DFT results

At the PBE+D3 level, a two-dimensional crystal of 1T-stannic selenide (2 layers) shows an ionization potential (IP) of 6.06 eV.

According to rVV10, BiPbTi2O6 [R3] has a V/N of 15.2 Å³/atom.

At the r²SCAN+rVV10 level, the (110) surface of SnAgLi2 [F-43m] (7.0 Å film) (remark: doubtful: it includes the strain energy of another functional's geometry) shows a specific surface energy of 0.90 J/m^2.

At the SevenNet-0+D3(BJ) (machine-learned potential) level, ZrHf4S10 [C2/m] shows a formation enthalpy of -1.68 eV atom⁻¹.

At the r²SCAN+D3(BJ) level, a vanadium substitutional on titanium in TiHfS4 [P3m1] (1 in 4) shows a substitution energy of 1.83 eV.

At the r²SCAN+D3(BJ) level, the neutral v_S defect (site 3 of 4) in WMo3S8 [Imm2] (24-atom cell) shows an average outward movement of the atoms coordinating the defect site of -0.031 angstrom and a largest atomic shift in the host crystal of 0.040 angstrom.

According to DFT (PBE), the (10-10) surface of TiTaB2 [R-3m] (5.6 Å film) has a density of states N(E) averaged over approximately E_F ± 0.2 eV of 0.534 states/eV per atom.

According to DFT (PBEsol), the (100) surface of SnSiO4 [Pmn21] (4.4 Å film) has an average nearest-neighbor distance ⟨d_NN⟩ of 1.738 angstrom, a film thickness measured between the outermost atomic centers of 4.622 angstrom and a shortest interatomic contact of 1.549 angstrom.

At the DFT (PBEsol) level, a neutral W vacancy in a sheet of NbWS2Se2 (36-atom cell) shows a density of states N(E) averaged over approximately E_F ± 0.4 eV of 0.520 states/eV per atom.

At the DFT (PBE) level, the Sc_Zr defect in HfZrO4 (hafnium zirconate) [Pmn21] (1 in 4) (remark: doubtful) shows a M_tot per cell of 0.000 μB and a highest spin moment of any atom of 0.000 μB.

At the WC level, the (001) surface of AlMoB MAB phase [Cmcm] (9.3 Å film) (remark: doubtful: it includes the strain energy of another functional's geometry) shows a specific surface energy of 3.12 J/m^2.

At the HSE06@PBE level, a sheet of Mo2Se3Te [Pmc21] (1 layer) shows a calculated electronic band gap of 1.84 eV. When Mo2Se3Te (alloy, P63/mmc) is measured, the optical gap is 1.42 eV (1 layer, photoluminescence peak).

According to DFT (PBE), the (001) surface of TiO2 [Pnma] (13.6 Å film) has an average nearest-neighbor distance ⟨d_NN⟩ of 1.855 angstrom, a film thickness measured between the outermost atomic centers of 12.29 angstrom and a shortest interatomic contact of 1.798 angstrom.

According to HSE06@PBE, AlGaInN3 [P3m1] has a calculated minimum direct energy gap of 1.768 eV.

At the DFT (PBE) level, Si4Ge2CSn [P3m1] shows a unit-cell edge length a of 3.832 angstrom, a lattice constant c of 12.82 angstrom, a density of 3.955 g/cm³, an average nearest-neighbor distance ⟨d_NN⟩ of 2.324 angstrom, a mean separation ⟨d⟩ between germanium and its 4 closest neighbors of 2.405 angstrom and a mean separation ⟨d⟩ between carbon and its 4 closest neighbors of 2.254 angstrom.

At the mBJ level, MgGeO3 [C2/m] shows a calculated electronic band gap of 4.84 eV. When MgGeO3 (Pbca) is measured, the optical gap is 5.68 eV (polycrystal, 295 K, diffuse reflectance).

According to DFT (r2SCAN), the (010) surface of NiFeB [Ima2] (10.0 Å film) (remark: doubtful: it includes the strain energy of another functional's geometry) has a specific surface energy of 2.87 J/m^2.

According to DFT (PBE), the (010) surface of Hf4CN [Cmmm] (3.8 Å film) has a density of states N(E) averaged over approximately E_F ± 0.2 eV of 0.921 states/eV per atom.

At the revPBE level, a (100) film of Pt3Au2Cu (about 9 Å thick (on the ordered crystal's own axes), with In for the outermost Au) (remark: doubtful) shows a density of states N(E) averaged over approximately E_F ± 0.2 eV of 0.593 states/eV per atom.

According to r²SCAN+SOC, Al substituting for Si in TiPtSi [Pnma] (1 in 8) (remark: doubtful: it includes the strain energy of another functional's geometry) has a substitution energy of 0.58 eV.

At the PBE0@PBE level, the (11-20) surface of wurtzite gallium monoarsenide (8.1 Å film) shows an ionization potential (IP) of 5.90 eV. Experimentally, GaAs (F-43m) has an ionisation energy of 5.56 eV.

At the HSE06@PBE level, Pt3RbCsS4 [Fmm2] shows a calculated electronic band gap of 2.58 eV.

According to DFT (PBEsol), the neutral v_Ge defect in a sheet of SnGeC2 (32-atom cell) has a work function of 4.64 eV.

At the DFT (PBE) level, the (11-20) surface of RbLi2H3 [P-3m1] (8.3 Å film) (remark: doubtful: the cells may differ in a second way, such as a distortion that only some of them made, so their differences needn't come from the stated change) shows a specific surface energy of -0.25 J/m^2.